Computed values

Calculations on LuBaTe2F in P4/mmm with DFT (PBEsol) yield a reciprocal of the direction-averaged inverse hole effective mass of 0.324 m₀.
Calculations on Mo7Mn in P4/mmm with SCAN yield a total magnetic moment per atom of 0.28 μB per atom.
With OFR2, we obtain for Y3Sb2Te in P-3m1 a density of electronic states g(E) within roughly 0.2 eV on either side of the Fermi level of 0.302 states/eV per atom.
With DFT (r2SCAN), we obtain for NiCu2O2 in C2/c (parallel spins) a largest local magnetic moment (spin contribution) of 1.528 μB.
With B3LYP, we obtain for carbon diselenide (CSe2) in P4_2/mnm (at a pressure of 1.5 GPa) a calculated energy gap of 2.97 eV.
With DFT (PBEsol), we obtain for CuBSi4N4 in P-43m a min. optical phonon freq. at Γ (imag. as negative) of -95.36 cm⁻¹.
Calculations on C22H12N2O2S in P-1 (at 0.5 GPa) with AK13 (remark: doubtful) yield a reciprocal of the direction-averaged inverse hole effective mass of 8.570 m₀.
With PET-OMAD-S (machine-learned potential), we obtain for Ga6Au3Pd in P3m1 (at a pressure of 16 GPa) a cell volume per atom of 16.0 Å³/atom.
With SOGGA11, we obtain for chromium phosphide (CrP) in I4_1md (same cell size and shape as VP) a density of electronic states g(E) within roughly 0.2 eV on either side of the Fermi level of 0.966 states/eV per atom, an average Fermi velocity of 1.997 10⁵ m/s and a largest local magnetic moment (spin contribution) of 0.569 μB.
Calculations on In4GeO3 in I4/mmm with hybrid DFT (HSE06) yield a calculated energy gap of 0.00 eV.
With r2SCAN+D3(BJ), we obtain for Al4Ag in R-3m a cell volume per atom of 15.9 Å³/atom.
With r2SCAN+D3(BJ), we obtain for Sn2ZrS4Se2 in Cm (ε_[010] = +0.8%, uniaxial) a calculated lowest direct band-gap energy E_dir of 1.179 eV.
With DFT (r2SCAN), we obtain for Pd8Fe2Nb in C2/m a formation energy per atom of -0.25 eV per atom.
Calculations on copper titanate (CuTiO3) in Pnma with DFT (PBEsol) yield a density of electronic states g(E) within roughly 0.4 eV on either side of the Fermi level of 0.538 states/eV per atom, a spin polarisation in the vicinity of the Fermi level of -65.26 % and a largest local magnetic moment (spin contribution) of 0.573 μB.
Measurements on unstrained Ag2GeS3 (Cmc21) find a smallest direct gap of 2.13 eV (powder, UV-vis diffuse reflectance). Calculations on Ag2GeS3 in Cc ((001) plane strained biaxially by +3%, remaining dimensions unchanged) with hybrid DFT (HSE06) yield a calculated lowest direct band-gap energy E_dir of 1.292 eV.
In the lab, Fe0.5Ni0.5 (alloy, Fm-3m) shows an ordered moment of 2.6 μB (for Fe, neutron diffraction and magnetometry). In the lab, FeNi (L1_0, P4/mmm) shows a magnetic anisotropy constant of 1.3 MJ/m³ (uniaxial Ku, partially ordered, order parameter 0.4). Calculations on L10 FeNi in P4/mmm with DFT (PBEsol) (remark: not the ground state) yield a density of electronic states g(E) within roughly 0.4 eV on either side of the Fermi level of 1.260 states/eV per atom, a largest local magnetic moment (spin contribution) of 2.345 μB, a spin-orbit-induced magnetic anisotropy energy (positive for an easy axis) of -0.013 meV per atom, a MCA energy density (+ easy axis, − easy plane) of -0.194 MJ/m³ and a local orbital moment on the most magnetic species of 0.075 μB.
With r2SCAN+D3(BJ), we obtain for C6H8N2O2 in P2_1/c a reciprocal of the direction-averaged inverse hole effective mass of 2.811 m₀.
Calculations on ZnCuS2O8 in C2/m (+1.5% biaxial strain parallel to (001)) with hybrid DFT (HSE06) yield a largest local magnetic moment (spin contribution) of 0.819 μB, an elastic strain energy of 2.712 meV per atom and a mean in-plane normal stress in the tension-positive convention of 2.503 GPa.
With hybrid DFT (HSE06), we obtain for Ni5Co3 in I-4m2 a calculated energy gap of 0.00 eV.
With DFT (PBEsol), we obtain for GaLiC in P6_3/mmc a formation energy per atom of 0.23 eV per atom.
Calculations on Cd2NiC10N4O8H14Cl4 in P-1 with PBEsol+SOC yield a largest local magnetic moment (spin contribution) of 1.557 μB and a largest orbital moment magnitude on any atom of 0.125 μB.
Calculations on YAgS2 in R3m with DFT (PBEsol) yield a CBM effective mass of 0.60 m₀.
Calculations on CoTiP in F-43m with DFT (PBEsol) yield a CBM effective mass of 0.58 m₀.
With OFR2, we obtain for NiB4 in R-3m ((0001) plane strained biaxially by +1.6%, remaining dimensions unchanged) a density of electronic states g(E) within roughly 0.2 eV on either side of the Fermi level of 0.180 states/eV per atom, an elastic strain energy of 5.569 meV per atom and a mean in-plane normal stress in the tension-positive convention of 7.682 GPa.